| Crystal | Space group | System | Theory | Remark | Result | experiment |
|---|---|---|---|---|---|---|
| beta-tellurium trioxide | - | at 8 GPa | HSE | - | calculated band gap 3.32 eV | TeO3 (VF3-type rhombohedral (phase I, beta-TeO3), R-3c) at ambient pressure: band gap 3.25 eV (powder) |
| CuRb5SbAs | R3m, No. 160 | on the lattice of Cs5CuSbAs | r²SCAN | - | lowest optical phonon at the zone centre (negative if imaginary) 25.23 cm⁻¹ | - |
| Ni3Ca2 | P-3m1, No. 164 | - | HSE | - | density of states within about 0.2 eV of the Fermi level 0.587 states/eV per atom; shear modulus (Hill average) 20.78 GPa; Young's modulus (Hill average) 53.47 GPa; elastic constant C11 123.2 GPa; elastic constant C12 48.95 GPa; elastic constant C13 6.37 GPa | - |
| rock-salt scandium monosulfide | - | +3.6% uniaxial strain along [110], other dimensions held | DFT-LDA | - | lowest optical phonon at the zone centre (negative if imaginary) 301.4 cm⁻¹ | - |
| CaCd4Zn2 | I4/mmm | - | N12 | - | energy of formation -0.10 eV per atom | - |
| GaSc2Si2 | P4/mbm, No. 127 | - | HSE | - | bulk modulus 102 GPa | - |
| AlSrBaGe | Amm2, No. 38 | - | r²SCAN+D3(BJ)-ATM+SOC | - | energy of formation -0.51 eV per atom | - |
| MgSr2Sb2 | Cmc21, No. 36 | -2.4% uniaxial strain along [001] | PET-MAD-S 1.6 (machine-learned potential) | - | energy relative to the unstrained cell 1.600 meV/atom; uniaxial stress, positive in tension -0.608 GPa | - |
| Ir2ZrSSe5 | Cm, No. 8 | at 1.5 GPa | optB86b-vdW | - | density of states within about 0.2 eV of the Fermi level 0.477 states/eV per atom | - |
| L10 FeNi | P4/mmm, No. 123 | - | LAK | - | density of states within about 0.2 eV of the Fermi level 0.682 states/eV per atom; spin polarisation near the Fermi level -65.50 %; largest spin moment on one atom 3.083 μB | Fe0.5Ni0.5 (alloy, Fm-3m): ordered moment 2.54 μB (single crystal, for Fe, 300 K, disordered, neutron scattering) |
| Ti2Sc2O7 | C2/m, No. 12 | - | PET-OMAD-S (machine-learned potential) | - | elastic Debye temperature 520.9 K | - |
| ZnCd2MgO4 | Pm, No. 6 | - | GGA-PBEsol | - | elastic Debye temperature 306.1 K | - |
| NaKS | Pnma, No. 62 | - | HSE | - | lowest optical phonon at the zone centre (negative if imaginary) -85.67 cm⁻¹ | - |
| Cd3SSe2 | P31m, No. 157 | - | PET-MAD-S 1.6 (machine-learned potential) | - | volume 27.6 Å³ per atom | - |
| InCo2Zr | Immm, No. 71 | - | GGA-PBEsol | - | density of states within about 0.4 eV of the Fermi level 0.628 states/eV per atom; spin polarisation near the Fermi level 27.14 %; highest zone-centre vibration of the computed cell 232.2 cm⁻¹; largest spin moment on one atom 0.614 μB | - |
| ordered Mg0.75Cd0.25O | Cmmm, No. 65 | - | WC | doubtful | hole mass (harmonic mean over directions) 1.358 m_e | - |
| ZrCu2S3 | C2/m, No. 12 | - | vdW-DF3-opt2 | doubtful: it includes the strain energy of another functional's geometry | energy of formation -0.99 eV per atom | - |
| Pt5V | Cmmm, No. 65 | - | rev-vdW-DF2 | - | net moment 0.11 μB per atom | - |
| FeK2GeTe4 | I-42m, No. 121 | - | DFT-LDA | - | net moment 0.50 μB per atom | - |
| ordered Mo0.75W0.25O3 | P1, No. 1 | - | HISS+SOC | - | volume 13.5 Å³ per atom | - |
| InAlHgSe4 | I-4, No. 82 | - | HSE | doubtful: it includes the strain energy of another functional's geometry | energy of mixing from HgIn2Se4 and HgAl2Se4 in the I-4 structure -2.867 meV/atom | - |
| MoVTi2N2 | Imm2, No. 44 | -2% uniaxial strain along [001] | HSE | - | calculated band gap 0.00 eV | - |
| orthorhombic zinc germanium nitride | Pna21, No. 33 | +2.25% biaxial strain in the (001) plane | r²SCAN | - | lattice constant a 5.569 Å; lattice constant b 6.570 Å; lattice constant c 5.131 Å; density 5.874 g/cm³; mean distance to the nearest neighbour 1.919 Å; shortest distance from Ge to its first shell of neighbours 1.869 Å | ZnGeN2 (Pna21): a = 5.454, b = 6.441, c = 5.194 Å (diffraction, on the paper's own axes) |
| BiInLu2O6 | R3, No. 146 | - | MACE-MPA-0+D3(BJ) (machine-learned potential) | - | lowest optical phonon at the zone centre (negative if imaginary) 95.05 cm⁻¹ | - |
| PbSnHf2O8 | C2, No. 5 | - | SOGGA | doubtful: it includes the strain energy of another functional's geometry | energy of mixing from HfSnO4 and HfPbO4 in the C2/c structure 6.617 meV/atom | - |
| gamma-CuTi | P4/nmm, No. 129 | -1.5% biaxial strain in the (110) plane | optB88-vdW | - | density of states within about 0.2 eV of the Fermi level 0.604 states/eV per atom; mean Fermi velocity 3.869 10⁵ m/s; energy relative to the unstrained cell 5.457 meV/atom; mean in-plane stress, positive in tension -4.097 GPa | - |
| Na2HgSiS2Se2 | Fmm2 | - | GGA-PBEsol | - | calculated band gap 0.68 eV | - |
| Ag2P2O7 | C2/m, No. 12 | +3.38% shear strain between [001] and [010] | HSE | - | calculated smallest direct gap 0.695 eV; energy relative to the unstrained cell 1.844 meV/atom; shear stress 1.342 GPa | - |
| AlZn2AuTe4 | I-42m, No. 121 | on the lattice of AgZn2AlTe4 | GGA-PBEsol | doubtful | static permittivity 13.4 | - |
| AlPO4 | P21 | -2.4% biaxial strain in the (001) plane | HISS | - | lowest optical phonon at the zone centre (negative if imaginary) 46.29 cm⁻¹ | - |
| CoYSi | P4/nmm, No. 129 | - | revTPSS | - | net moment 0.04 μB per atom | - |
| AlNiGe | F-43m, No. 216 | - | r²SCAN | - | resistivity at 300 K 7.4 μΩ cm | - |